{"compound": "Au3In4", "space_group": "I-43d", "system": "neutral In vacancy, 28-atom cell, Au-rich", "method": "r²SCAN+SOC", "E_f [eV]": 0.4}
{"compound": "TaW2MoP4", "space_group": "P-6m2", "system": "(11-20) surface, 8.1 Å film", "method": "HISS", "vacuum work function [eV]": 4.6}
{"compound": "monoclinic Ta-Co compound Ta5Co(100) surface", "space_group": "C2/m", "system": "19.2-Å-thick slab", "method": "DFT (PBEsol)", "mean nearest-neighbour distance [Å]": 2.685, "film thickness measured between the outermost atomic centers [Å]": 17.31, "shortest interatomic contact [Å]": 2.561}
{"compound": "orthorhombic ZnSbI", "space_group": "Cmcm", "system": "I_Zn (q = 0) defect, cell size N_atoms = 30", "method": "DD-RSH-CAM", "remark": "doubtful: the cells may be in different spin or electronic states, so their differences needn't come from the stated change", "calculated largest spacing between adjacent energy levels near the Fermi level [eV]": 0.948}
{"compound": "tetragonal Rh-Pt-Cu compound RhPt2Cu5", "space_group": "I4/mmm", "method": "HSE06 hybrid DFT", "DOS within ~0.4 eV of EF [states/eV per atom]": 0.548}
{"compound": "tetragonal terbium nickel silicide (TbNi2Si2)", "space_group": "I4/mmm", "measured": "a = 3.952, c = 9.542 Å (polycrystal, neutron powder diffraction)", "method": "DFT (PBEsol)", "unit cell dimension a [Å]": 3.915, "unit cell dimension c [Å]": 9.436, "ρ_calc [g/cm3]": 7.634, "mean nearest-neighbour distance [Å]": 2.426, "shortest interatomic contact [Å]": 2.278}
{"compound": "monoclinic Mg3Se2Te", "space_group": "Cc", "system": "Sb_Se defect (site 1 of 2), sublattice concentration 1/16", "method": "r2SCAN meta-GGA", "total spin moment per cell [μ_B]": 1, "max. atomic spin moment ms [μ_B]": 0.341}
{"compound": "orthorhombic GeSSe", "space_group": "Pmm2", "system": "2D sheet, 2-layer stack", "method": "HISS", "remark": "doubtful", "CBM depth below vacuum [eV]": 3.6}
{"compound": "monoclinic HfZrTiTe4Se2", "space_group": "Cm", "method": "rev-vdW-DF2", "atomic volume [Å^3/atom]": 27}
{"compound": "tetragonal Ca-Mg-Ni compound Ca2MgNi2", "space_group": "P4/mbm", "system": "V_Ni (q = 0) defect, cell size N_atoms = 30", "method": "HSE03", "DOS within ~0.4 eV of EF [states/eV per atom]": 0.494}
{"compound": "orthorhombic scandium aluminum nitride (Sc2Al3N5)", "space_group": "Imm2", "system": "S_N defect (next to 4 Al), sublattice concentration 1/25", "method": "r2SCAN meta-GGA", "unit cell dimension a [Å]": 3.239, "unit-cell parameter b [Å]": 16.66, "unit cell dimension c [Å]": 4.524, "avg. dopant–NN distance (4 neighbors) [Å]": 2.275, "per-atom volume change ΔV/V0 [%]": 2.740}
{"compound": "orthorhombic lanthanum tantalum nitride (LaTa2N4)", "space_group": "Cmcm", "system": "V_N (q = 0) defect (next to 2 Ta), cell size N_atoms = 42", "method": "optPBE-vdW", "DOS within ~0.4 eV of EF [states/eV per atom]": 0.233}
{"compound": "orthorhombic Pt-Al-Ga compound Pt4AlGa", "space_group": "Pmc21", "method": "SevenNet-l3i5 (machine-learned potential)", "ΔHf [eV/atom]": -0.7}
{"compound": "NiSi2", "space_group": "Fm-3m", "system": "Hf substituting for Ni, 1 in 8", "method": "HSE06 hybrid DFT", "substitution energy E_sub [eV]": 3.0}
{"compound": "cubic manganese ruthenium arsenide (MnRu2As)", "space_group": "Fm-3m", "system": "(110) surface, 4.2-Å-thick slab", "method": "PBEsol+SOC", "DOS within ~0.2 eV of EF [states/eV per atom]": 1.158, "max. atomic spin moment ms [μ_B]": 3.334, "largest orbital moment magnitude on any atom [μ_B]": 0.058}
{"compound": "tetragonal Y-Pt-Au-Al compound Y2Pt3AuAl4", "space_group": "P-4m2", "system": "Cu_Pt defect (4-fold site), sublattice concentration 1/12", "method": "PET-OMat-S (machine-learned potential)", "substitution energy E_sub [eV]": 1.5}
{"compound": "orthorhombic CdZnSeTe", "space_group": "I212121", "system": "Te_Zn (q = 0) defect, 32-atom cell, chemical potentials of the pure elements", "method": "HSE06 hybrid DFT", "remark": "doubtful: it includes the strain energy of another functional's geometry", "E_f [eV]": 3.2}
{"compound": "orthorhombic Ti5SiCN3", "space_group": "Imm2", "method": "WC", "calculated E_gap [eV]": 0.0}
{"compound": "monoclinic thallium iron selenide (TlFeSe2)", "space_group": "C2/m", "system": "(100) surface, 10.3-Å-thick slab", "method": "PBEsol+DMFT", "remark": "not the ground state", "max. long-lived d moment (PM state) [μ_B]": 0.943, "largest instantaneous d-electron local moment [μ_B]": 2.042, "quasiparticle mass enhancement factor m*/mb": 2.091}
{"compound": "Ca2ZnN2", "space_group": "I4/mmm", "system": "(100) surface, 5.3 Å film", "measured": "Ca2ZnN2 (I4/mmm): optical gap = 1.6 eV (roughly, an indirect gap, at 300 K, by diffuse reflectance, on a polycrystal)", "method": "r2SCAN meta-GGA", "calculated E_gap [eV]": 0.0}
{"compound": "cubic rubidium osmium fluoride (Rb2OsF6)", "space_group": "Fm-3m", "system": "F_i (q = 0) defect, cell size N_atoms = 36", "method": "r2SCAN meta-GGA", "spin polarization around the Fermi energy [%]": -95.96, "total spin moment per cell [μ_B]": 7, "max. atomic spin moment ms [μ_B]": 1.273}
{"compound": "rhombohedral KAg3ZrSeS3", "space_group": "R3m", "method": "HSE06 hybrid DFT", "calculated E_gap [eV]": 2.3}
{"compound": "cubic sodium lanthanum osmium hydride (NaLaOsH6)", "space_group": "F-43m", "system": "Ca_Na defect, sublattice concentration 1/8", "method": "r2SCAN meta-GGA", "remark": "doubtful: the moment doesn't fit the electron count, so bands are partly filled on this k-mesh", "total spin moment per cell [μ_B]": 0.771, "max. atomic spin moment ms [μ_B]": 0.029}
{"compound": "monoclinic Ti-Fe-Pt compound Ti2Fe3Pt4", "space_group": "C2/m", "method": "MACE-MPA-0 (machine-learned potential)", "ΔHf [eV/atom]": -0.6}
{"compound": "monoclinic BaCuBSe3(001) surface", "space_group": "C2/m", "system": "7.1-Å-thick slab", "method": "HSE06 hybrid DFT", "E_surf [J/m²]": 0.1}
{"compound": "RhPdZnGa", "space_group": "F-43m", "system": "(110) surface, 12.7 Å film", "method": "HSE06 hybrid DFT", "remark": "doubtful: it includes the strain energy of another functional's geometry", "E_surf [J/m²]": 1.3}
{"compound": "Hf2Nb7C6", "space_group": "P1", "method": "PET-OMAD-S (machine-learned potential)", "vt (polycrystal) [km s⁻¹]": 3.218, "Debye temperature derived from elastic moduli [K]": 454.0}
{"compound": "tungsten silicide (WSi)", "system": "(101) thin film, about 11 Å thick, with germanium in place of the outermost silicon", "method": "MS0", "DOS within ~0.2 eV of EF [states/eV per atom]": 0.357}
{"compound": "tetragonal magnesium zinc selenide (Mg4ZnSe5)", "space_group": "I-4m2", "system": "(100) surface, 8.3-Å-thick slab", "method": "mBEEF", "CBM depth below vacuum [eV]": 3.4}
{"compound": "CaMg2Al2N4", "space_group": "Cm", "system": "neutral Mg vacancy (3-fold site), 27-atom cell", "method": "DFT (PBEsol)", "total spin moment per cell [μ_B]": 2, "max. atomic spin moment ms [μ_B]": 0.385}
{"compound": "tetragonal cesium nickel chloride (Cs2NiCl5)", "space_group": "I4mm", "system": "(100) surface, 7.2-Å-thick slab", "method": "HSE06 hybrid DFT", "calculated E_gap [eV]": 2.0}
{"compound": "Pd7In3", "space_group": "C2/m", "system": "(010) surface, 8.2 Å film", "method": "r²SCAN+SOC", "remark": "doubtful: it includes the strain energy of another functional's geometry", "E_surf [J/m²]": 1.4}